How well do first-principles methods describe SrPt6P2 (Pa-3)?

### Volume
| source | value | notes |
|---|---|---|
| DFT (r2SCAN) | 17.16 Å³/atom | calculated |
| measured | 16.90 Å³/atom | 296 K, diffraction |